Ge₄O₉Sn in C2, no. 5 was studied in DFT-PBEsol, where its ΔEf equals -1.62 eV/atom.
CdHg₃Mg₂Sc₆ in Cmmm, no. 65 was studied in PET-OMat-S (machine-learned potential), where its ΔEf equals -0.29 eV/atom.
C₂GePb₂Sn in I4̄m2, no. 119 was studied in DFT (LDA), where its ΔEf equals 1.07 eV/atom.
S₃Se₅Sn₃Zr in P3m1, no. 156 was studied in DFT (LDA), where its ΔEf equals -0.68 eV/atom.
Within hybrid DFT (HSE06), BaGeZn in P6₃/mmc, no. 194 (remark: doubtful: it includes the strain energy of another functional's geometry) is found to have a ΔEf of -0.55 eV/atom.
Within r2SCAN+D3(BJ)-ATM, AsS₃Sc in R3c, no. 161 (remark: doubtful: it includes the strain energy of another functional's geometry) is found to have a ΔEf of -1.18 eV/atom.
TaSi5C4Ge2 in P3m1 was studied in SCAN (remark: doubtful: it includes the strain energy of another functional's geometry), where its ΔEf equals 0.20 eV/atom.
Within hybrid DFT (HSE06), MgO₆SiY₂ in I4/m, no. 87 is found to have a ΔEf of -3.30 eV/atom.
Within r2SCAN+SOC, CNP₂Ta₄ in P3̄m1, no. 164 (remark: doubtful: it includes the strain energy of another functional's geometry) is found to have a ΔEf of -0.81 eV/atom.
Within r2SCAN+D3(BJ), GaInSe₆Zn₃ in R3m, no. 160 (remark: doubtful: the cells may differ in a second way, such as a distortion that only some of them made, so their differences needn't come from the stated change) is found to have a ΔEf of -0.70 eV/atom.
Measurements on Ga2Mg (phase not stated) find a formation enthalpy of -27.72 kJ/mol (derived from measured fusion and liquid mixing enthalpies, fusion and mixing calorimetry). Within DFT (LDA), Ga₂Mg in R3̄m, no. 166 is found to have a ΔEf of 0.02 eV/atom.
As₂Ga₂InP in Imm2, no. 44 was studied in DFT (r2SCAN), where its ΔEf equals -0.42 eV/atom.
Br₅ClHf₂ in Amm2, no. 38 was studied in DFT (LDA) (remark: doubtful: it includes the strain energy of another functional's geometry), where its ΔEf equals -1.69 eV/atom.
Mg₂SeTe in P4/mmm, no. 123 was studied in DFT (r2SCAN), where its ΔEf equals -1.16 eV/atom.
GaNiZn in Amm2, no. 38 was studied in PET-OMat-S (machine-learned potential), where its ΔEf equals -0.27 eV/atom.
LaAuS3 in P21/m was studied in SevenNet-l3i5+D3(BJ) (machine-learned potential), where its ΔEf equals -1.16 eV/atom.
GaN₄Zn₃ in P4̄3m, no. 215 was studied in RPA@r2SCAN, where its ΔEf equals 0.38 eV/atom.
AgNiPtTa in I4̄m2, no. 119 was studied in hybrid DFT (HSE06) (remark: doubtful: it includes the strain energy of another functional's geometry), where its ΔEf equals -0.15 eV/atom.
As measured, AlPt (P213) has a formation enthalpy of -199.9 kJ/mol (quoted from the de Boer and Pretorius compilations). AlPt in Pmma, no. 51 was studied in MACE-MPA-0 (machine-learned potential), where its ΔEf equals -0.95 eV/atom.
Rh₃Zn in Pmmm, no. 47 was studied in hybrid DFT (HSE06), where its ΔEf equals -0.18 eV/atom.
Within DFT (r2SCAN), Al₆NiRu₅ in P4/mmm, no. 123 is found to have a ΔEf of -0.72 eV/atom.
Within DFT (LDA), BaRh₂Si in R3̄m, no. 166 is found to have a ΔEf of -0.60 eV/atom.
Ge₄O₉Zn in C2, no. 5 was studied in MACE-MPA-0 (machine-learned potential), where its ΔEf equals -1.66 eV/atom.
Within AM05, Fe2RuAl3 in P4/mmm (remark: doubtful: it includes the strain energy of another functional's geometry) is found to have a ΔEf of -0.42 eV/atom.
Mo2AsP in Pmc21 was studied in hybrid DFT (HSE06), where its ΔEf equals -0.45 eV/atom.
Bi₂O₆Sr in P3̄1m, no. 162 was studied in DFT-PBEsol, where its ΔEf equals -1.38 eV/atom.
Within PET-MAD-S 1.6 (machine-learned potential), CaF₆NaY in P3, no. 143 is found to have a ΔEf of -4.13 eV/atom.
Al₂Fe₃Sn in P3̄m1, no. 164 was studied in MACE-MPA-0 (machine-learned potential), where its ΔEf equals -0.09 eV/atom.
AuNi₂Zn in I4̄m2, no. 119 was studied in WC, where its ΔEf equals -0.09 eV/atom.
AgAsCuO₄ in I4̄, no. 82 was studied in r2SCAN+D3(BJ), where its ΔEf equals -0.91 eV/atom.
VRu in P4/mmm was studied in RPA@r2SCAN, where its ΔEf equals -0.27 eV/atom.
B₄MgY in P6/mmm, no. 191 (superlattice with 2/2 periodicity) was studied in r2SCAN+SOC, where its ΔEf equals -0.37 eV/atom.